First-principles data

FeCoIn (#156)
functional: PBEsol
formation energy: 0.15 eV per atom

Hf₆Zn₄InPb (#139), +2% (001) biaxial strain
functional: HSE06
density of states within about 0.4 eV of the Fermi level: 0.571 states/eV per atom
mean in-plane stress, positive in tension: 2.822 GPa

TiTaAl (#194)
functional: PET-OMAD-S (machine-learned potential)
formation energy: -0.27 eV per atom

C₂H₈N₆NiS₂ (#14), at 4 gigapascals
functional: optB88-vdW
calculated band gap: 1.58 eV

ZrRuFePb (F-43m)
functional: PBEsol
bulk modulus: 187 GPa

C20H16Br2 (P-1), -1.5% biaxial strain in the (001) plane
functional: HSE06+D3
mean electron effective mass: 1.62 electron masses

Ba₃SrTa₂O₉ (#164)
functional: HSE06
volume: 15.6 Å³ per atom
experiment: Ba3SrTa2O9 (P63/mmc): volume = 16.34 Å³/atom (diffraction)

n-butane (C₄H₁₀), -2.4% (001) biaxial strain
functional: r²SCAN+D3(BJ)
remark: doubtful: two programs disagree under rVV10
volume: 7.2 Å³ per atom

Ca₂Al₂SiGeO₈F₂ (#5)
functional: HSE06
calculated band gap: 6.61 eV

CO₂ (#205), at 1.5 gigapascals
functional: HSE06+D3
mean electron effective mass: 0.70 electron masses

VSCl (#12)
functional: rev-vdW-DF2
volume: 18.2 Å³ per atom

CaLi₂Al (#194)
functional: r²SCAN
density: 1.474 g/cm³
mean distance to the nearest neighbour: 2.839 Å
lattice constant a: 4.727 Å
lattice constant c: 9.421 Å
mean distance from the Li site to its 10 nearest neighbours: 3.004 Å